Band gap, by material and method

Li2ZnGeS4 (Pc). Calculations give 4.58 eV with DD-r2SCANH with spin-orbit coupling, 3.14 eV with r2SCAN+rVV10, 4.76 eV with an optimally tuned hybrid with spin-orbit coupling, 3.18 eV with r2SCAN and 3.90 eV with HSE06. Experiment gives 3.49 eV (β, monoclinic).

SrPd2Sb2 (P4/nmm). Calculations give 0.00 eV with r2SCAN, 0.00 eV with LDA, 0.00 eV with r2SCAN+rVV10, 0.00 eV with PBEsol and 0.00 eV with HSE06. In the lab it is 0 eV (CaBe2Ge2 type, a metal, no gap).

LuMo6S8 (R-3). Calculations give 0.00 eV with PBEsol, 0.00 eV with LDA, 0.00 eV with PW91, 0.00 eV with r2SCAN and 0.00 eV with vdW-DF2. Experiment gives 0 eV (PbMo6S8 type, a metal, no gap).

Cu4SnS4 (Pnma). Calculations give 0.00 eV with r2SCAN, 0.58 eV with HSE06 and 0.58 eV with HSE06 with spin-orbit coupling. Experiment gives 0.92 eV.

URu2Si2 (I4/mmm). Calculations give 0.00 eV with r2SCAN and 0.00 eV with PBE. Experiment gives 0 eV (a metal, no gap).

K2PdCl4 (P4/mmm). Calculations give 1.61 eV with PBEsol+DMFT, 1.50 eV with PBEsol, 1.48 eV with PBE, 3.12 eV with HSE06 and 3.06 eV with HSE06@PBE. Experiment gives 1.83 eV (optical gap, single crystal, 8 K, optical absorption).

ReBe22 (Fd-3m). Calculations give 0.00 eV with r2SCAN. Measurements give 0 eV (a metal, no gap).

K2V3O8 (P4bm). Calculations give 1.17 eV with r2SCAN+rVV10, 1.21 eV with r2SCAN, 2.98 eV with HSE06, 1.68 eV with r2SCAN+U and 2.38 eV with r2SCANh. Measurements give 0.5 eV (optical gap, in the basal plane, ab-plane reflectance with Kramers-Kronig analysis).

cation-ordered wurtzite Zn3WN4. Calculations give 3.77 eV with GW (G₀W₀@r2SCAN), 4.62 eV with PBE0@PBE, 2.99 eV with r2SCAN, 3.85 eV with HSE06 and 2.69 eV with LDA. Measurements give 4.0 eV (powder, diffuse reflectance).

CaPtAs (I41md). Calculations give 0.00 eV with r2SCAN. Experiment gives 0 eV (a metal, no gap).

LiInSe2 (Pna21). Calculations give 1.69 eV with LDA, 3.30 eV with DD-RSH-CAM, 1.60 eV with PBE+rVV10L, 1.65 eV with PBEsol and 3.09 eV with DD-r2SCANH with spin-orbit coupling. In the lab it is 2.83 eV (298 K), 2.86 eV and 2.85 eV.

CaSnO3 (R-3). Calculations give 3.04 eV with PBEsol, 2.94 eV with PBE, 4.80 eV with HSE06, 4.87 eV with mBJ and 5.59 eV with PBE0. Measurements give 4.4 eV (powder, optical absorption).